Q: What does PBEsol give for an atomically thin sheet of lead monoselenide?
A: The hole mass (harmonic mean over directions) is 0.114 m_e.

Q: What does rSCAN give for Ba2Ti2Fe2As4O (space group I4/mmm, #139) (+1.2% biaxial strain in the (001) plane) (remark: doubtful)?
A: The density of states within about 0.4 eV of the Fermi level is 0.620 states/eV per atom.

Task: estimate the PBEsol result for an atomically thin sheet of SnSb2Te4.
Answer: calculated smallest direct gap 0.746 eV

Task: estimate the PET-MAD-S 1.6+D3(BJ) (machine-learned potential) result for LaAgOSe (space group I41md, #109).
Answer: volume 20 Å³/atom

Task: estimate the PBE result for ErCo2Cd3 (space group Cmcm).
Answer: lattice constant a 9.247 Å, lattice constant b 9.301 Å and lattice constant c 5.287 Å

Q: What does SCAN give for intermetallic AuGaAl (space group F-43m, #216) (+1.5% biaxial strain in the (001) plane)?
A: The density of states within about 0.2 eV of the Fermi level is 0.279 states/eV per atom and the mean Fermi velocity is 11.70 10⁵ m/s.

Experiment gives SiC (P63mc) a shear modulus of 183 GPa (α (mainly 6H), ceramic, pressureless sintered with B, residual graphite, density 3.163 g/cm3, ultrasonic wave speeds), a Young's modulus of 410 GPa (α (mainly 6H), ceramic, 99.3% dense, sintered with 3700 ppm B, minor graphite), a C11 of 501 GPa (6H), a C12 of 92 GPa (6H, 70 to 300 K) and a C13 of 52 GPa (6-layer polytype, single crystal, 300 K).
Task: estimate the LDA result for 6H-carborundum (started as P63mc).
Answer: shear modulus (Hill average) 191.5 GPa, Young's modulus (Hill average) 448.8 GPa, elastic constant C11 507.9 GPa, elastic constant C12 118.1 GPa and elastic constant C13 59.47 GPa

Task: estimate the HSE06 result for WMoO6 (tungsten molybdenum oxide) (space group Pmm2, #25).
Answer: calculated smallest direct gap 1.768 eV

Q: What does SCAN give for intermetallic CoAg (space group P-6m2, #187) (no spin)?
A: The volume is 14 Å³/atom.

Task: estimate the rev-vdW-DF2 result for Mn2AsCl (space group P4mm, #99) (+1.5% shear strain between [110] and [001]).
Answer: magnetic moment 0.0 μB/atom

Q: What does PBEsol give for ZnSiN2 (space group P3m1)?
A: The electron effective mass is 0.23 m_e.

Task: estimate the PBEsol result for an atomically thin sheet of Sn4S5Se3 (+1.2% biaxial strain in its plane).
Answer: energy relative to the unstrained cell 2.652 meV/atom and mean in-plane stress, positive in tension 0.997 N/m

Task: estimate the LDA result for CaPbTi2O6 (calcium lead titanium oxide) (space group P4mm, #99) (+1.2% uniaxial strain along [110]).
Answer: calculated smallest direct gap 2.576 eV

Task: estimate the MACE-MPA-0+D3(BJ) (machine-learned potential) result for In3GaP3As (space group R3m) (-1% biaxial strain in the (0001) plane).
Answer: energy relative to the unstrained cell 2.137 meV/atom and mean in-plane stress, positive in tension -1.369 GPa

Task: estimate the AM05 result for FeTaO2Se2 (space group P2/m, #10) (+1.5% uniaxial strain along [001], other dimensions held).
Answer: density of states within about 0.4 eV of the Fermi level 0.522 states/eV per atom and largest spin moment on one atom 3.151 μB

Q: What does PBEsol give for HfTi3O8 (space group P2/c) (P2/c order with 50% unlike pairs)?
A: The density is 5.201 g/cm³, the mean distance to the nearest neighbour is 1.938 Å, the lattice constant a is 5.402 Å, the lattice constant b is 10.82 Å, the lattice constant c is 5.613 Å and the β of the conventional cell is 118.9 °.

Q: What does PBEsol give for Sn2GeC (space group Pm, #6)?
A: The volume is 21 Å³/atom.

Experiment gives unstrained CsI (Pm-3m) a highest zone-centre phonon of 63.7 cm⁻¹ (give or take 1.7).
Task: estimate the PBE+D3(BJ)+SOC result for caesium iodide (space group Fm-3m, #225) (-1.5% biaxial strain in the (001) plane) (remark: without LO-TO splitting).
Answer: highest zone-center phonon 73 cm-1

Task: estimate the GFN1-xTB (tight binding) result for tungsten(VI) sulfide (space group Pm-3m, #221) (-2.4% biaxial strain in the (111) plane).
Answer: volume 25 Å³/atom

Task: estimate the PBE result for RuCuAl (space group F-43m) (+1.5% biaxial strain in the (111) plane).
Answer: lattice constant a 5.689 Å, density 6.920 g/cm³, mean distance to the nearest neighbour 2.447 Å, shortest distance from Ru to its first shell of neighbours 2.448 Å, longest distance from Ru to its first shell of neighbours 2.469 Å and strain normal to the (111) plane -2.424 %

Q: What does PET-MAD-S 1.6+D3(BJ) (machine-learned potential) give for InAlGa2O6 (indium aluminum gallium oxide) (space group R3, #146) (+1% uniaxial strain along [1-100])?
A: The energy relative to the unstrained cell is 0.840 meV/atom and the uniaxial stress, positive in tension is 2.726 GPa.

Task: estimate the PBE+D3(BJ) result for InGaS2 (indium gallium sulfide) (space group P-3m1, #164) (on the lattice of InGaSe2).
Answer: calculated smallest direct gap 0.539 eV

Task: estimate the PBE result for Sn2GeSe3 (space group P-3m1) (-0.75% biaxial strain in the (0001) plane).
Answer: energy relative to the unstrained cell 0.805 meV/atom and mean in-plane stress, positive in tension -0.631 GPa

Task: estimate the PET-OMAD-S (machine-learned potential) result for TaSiC2 (space group R3m, #160).
Answer: shear modulus (Hill average) 88.40 GPa, Young's modulus (Hill average) 231.9 GPa, elastic constant C11 360.1 GPa, elastic constant C12 110.7 GPa, elastic constant C13 129.8 GPa and elastic constant C33 388.1 GPa